Computed values

r²SCAN gives LaMn3Co9B6 (R3m) a volume per atom of 10 Å3/atom.
r²SCAN gives Hf3Se (#82) a calculated VBM–CBM gap of 0.0 eV.
Experimentally, ScBO3 (R-3c) has a volume of 9.93 Å³/atom (diffraction). r²SCAN gives ScBO3 (scandium orthoborate) (#155) a volume per atom of 10 Å3/atom.
r²SCAN+rVV10 gives WLuN3 (#161) an enthalpy of formation of -1.2 eV/atom.
DD-r²SCANH with spin-orbit coupling predicts that PdPbCl6 (#166) has a calculated VBM–CBM gap of 1.8 eV.
r²SCAN gives Fe4BP (#31) a calculated VBM–CBM gap of 0.0 eV.
r²SCAN predicts that NbCsTeO6 (#74) has a ρ_calc of 5.41 g cm⁻³, an E_hull (compound itself excluded from the hull) of -82 meV/atom and an atomization energy per atom of 5.02 eV/atom.
HSE06 predicts that BeSrP4O12 (#5) has a calculated VBM–CBM gap of 7.2 eV.